Simulation summary

When Ru2CoPt4Al [P4/mmm] is calculated with DFT-PBEsol (remark: not the ground state), the net magnetic moment is 0.33 μB/atom. We ran mBEEF on Fe5B2 [Cmmm] (remark: doubtful: it includes the strain energy of another functional's geometry) and found that its formation energy is -0.19 eV/atom. We ran DFT (r2SCAN) on B20 MnGe (under biaxial strain of -2% in the (111) plane) and found that its calculated band gap is 0.00 eV. When unstrained MnGe (P213) is measured, the band gap is 0 eV (a metal, no gap). We ran DFT (LDA) on FeAu5Ag2 [I4/mmm] and found that its density of states within about 0.2 eV of the Fermi level is 0.770 states/eV per atom, its spin polarisation near the Fermi level is -64.23 %, its largest spin moment on one atom is 3.020 μB, its magnetocrystalline anisotropy (positive for an easy axis) is -0.033 meV/atom, its magnetocrystalline anisotropy per volume (positive for an easy axis) is -0.329 MJ/m³ and its orbital moment of the most magnetic element is 0.021 μB. We ran MACE-MPA-0 (machine-learned potential) on PbZn3S3Te [R3m] and found that its formation energy is -0.57 eV/atom. We ran DFT-PBEsol on Cd6S2SeTe3 [Cm] (+2% biaxial strain parallel to (001), zero out-of-plane strain) (remark: doubtful: the gap is so narrow that the bands may be inverted) and found that its hole mass (harmonic mean over directions) is 0.116 m_e. We ran PET-OMat-S (machine-learned potential) on NiPtGe2 [P21/m] and found that its volume is 15.0 Å³/atom. We ran DFT-PBEsol on Ba2WTiO6 [Fm-3m] (remark: without LO-TO splitting) and found that its highest zone-center phonon frequency is 711 cm-1. We ran PET-OMAD-S (machine-learned potential) on Ga2Al4N3As3 [Cm] (remark: doubtful: this method may have relaxed the cell to another structure than the given one) and found that its lowest optical phonon at the zone centre (negative if imaginary) is 55.26 cm⁻¹. We ran DFT (r2SCAN) on CoPtO3 [Cmmm] and found that its volume is 10.6 Å³/atom. When YLuBi [P4/nmm] is calculated with PET-OMAD-S (machine-learned potential), the bulk modulus is 57 GPa. We ran DFT-PBEsol on Ba4W2SO7 [C2/m] and found that its elastic Debye temperature is 329.0 K. When YSc2AlC [P4/mmm] is calculated with hybrid DFT (HSE06), the formation energy is -0.66 eV/atom. We ran rVV10 on C12H14N4O2 [P21/c] and found that its mean electron effective mass is 2.67 m_e. When V2CrFe9 [P4/mmm] is calculated with DFT (r2SCAN) (remark: doubtful), the volume is 12.0 Å³/atom. We ran DFT (r2SCAN) on ZrCoGe2 [P4/nmm] and found that its lattice constant a is 3.781 Å, its lattice constant c is 8.950 Å, its density is 7.669 g/cm³ and its mean distance to the nearest neighbour is 2.541 Å. We ran DFT-PBEsol on Sn2BO3Br [P321] and found that its hole mass (harmonic mean over directions) is 0.977 m_e, its shear modulus (Hill average) is 17.04 GPa, its Young's modulus (Hill average) is 44.34 GPa, its elastic constant C11 is 82.79 GPa and its elastic constant C12 is 49.97 GPa. We ran DFT (LDA) on IrO3 [R-3c] (+2% biaxial strain parallel to (11-20), zero out-of-plane strain) and found that its density of states within about 0.2 eV of the Fermi level is 0.529 states/eV per atom. When WMoO5 [Amm2] (at 2 GPa) is calculated with PET-OMAD-S (machine-learned potential), the volume is 13.0 Å³/atom. We ran PET-OMat-S (machine-learned potential) on NiCuIn2 [P-6m2] and found that its volume is 17.4 Å³/atom. When Mo4Co3Cu3 [P3m1] is calculated with DFT-PBEsol, the net magnetic moment is 0.15 μB/atom. When Ti2Ag2CoCuAl2 [P-4m2] is calculated with PET-OMat-S (machine-learned potential), the volume is 14.9 Å³/atom. We ran PET-OMat-S (machine-learned potential) on CaGaSn4 [Immm] and found that its shear modulus (Hill average) is 15.02 GPa, its Young's modulus (Hill average) is 40.07 GPa, its Poisson's ratio (Hill average) is 0.334, its longitudinal speed of sound in a polycrystal is 3.185 km/s, its transverse speed of sound in a polycrystal is 1.589 km/s and its elastic Debye temperature is 176.5 K. We ran MACE-MPA-0 (machine-learned potential) on BaAu2O2 [I41/amd] and found that its formation energy is -1.21 eV/atom.